Simulation summary

FrInO2 (I-42d), +1% uniaxial strain along [100] by r²SCAN → lowest optical phonon at the zone centre (negative if imaginary) 57.76 cm⁻¹, mean electronic relative permittivity 3.730, long-wavelength refractive index (mean over directions) 1.931
NiAs-type SnCu, -1.2% equibiaxial strain in (10-10) by HSE → volume 18.7 Å³ per atom [experiment: unstrained SnCu (P63/mmc): volume 19.33 Å³/atom (diffraction)]
GaAl3N2P2 (No. 6), ε = +4.5% along [001], all other strain components zero by TASK → calculated band gap 1.58 eV
Hg2Cd2S3Se (No. 156) by HSE → calculated smallest direct gap 0.908 eV